Computed values

Crystal	Space group	System	Method	Remark	Result	experimental value
Li3GeBO5	Pna21, #33	-	B3LYP	-	volume per atom 9.1 Å^3/atom	-
Hf5Os6Ga2	I4/mmm, #139	-	r²SCAN	-	volume per atom 16.4 Å^3/atom	-
MoSi2-type FeAl2	I4/mmm, #139	-	r²SCAN	-	bulk modulus K 126 GPa	-
T2-MgAl2C2	P-3m1, #164	-	HSEsol	-	volume per atom 11.2 Å^3/atom	volume 11.49 Å³/atom (298 K, diffraction)
Hf5Te4	I4/m	-	r²SCAN	-	bulk modulus K 83 GPa	-
Zr5C4O	R-3m	(0001) surface	r²SCAN	-	surface energy γ 1.16 J/m^2	-
TiSi10P12	P3m1	(0001) surface	r²SCAN	-	surface energy γ 0.03 J/m^2	-
Ti8VB18	P6/mmm	-	r²SCAN	-	ΔEf -1.08 eV/atom	-
RhSnSb	F-43m, #216	-	r²SCAN	-	bulk modulus K 113 GPa	-
NaY5W12O32	P2/m, #10	(10-2) surface	r²SCAN	may be polar	surface energy γ 1.08 J/m^2	-
BaLu2S4	Cmcm	-	the study of doping limits (r²SCAN, against HSE06's band edges)	-	p-type doping limit relative to the valence band maximum 0.10 eV; n-type pinning energy below the CBM -1.37 eV; larger of the n-type and p-type doping limits 0.10 eV	-
Mg2PN3	P42/mnm, #136	-	r²SCAN	-	ΔEf -1.06 eV/atom	-